DFT results

When V6O13 in C2/m is calculated with r2SCAN+U, the lattice constant a is 11.919 Å, the lattice constant b is 3.662 Å, the lattice constant c is 10.144 Å and the cell angle β is 100.83 degrees. Experiment gives it a = 11.922, b = 3.68, c = 10.138 Å (on the paper's own axes).
When VCuRb2S4 in Fddd is calculated with r2SCAN+D4, the lattice constant a is 5.412 Å, the lattice constant b is 13.312 Å and the lattice constant c is 23.358 Å. Experimentally, it has a = 5.448, b = 13.31, c = 23.431 Å (X-ray diffraction, on the paper's own axes).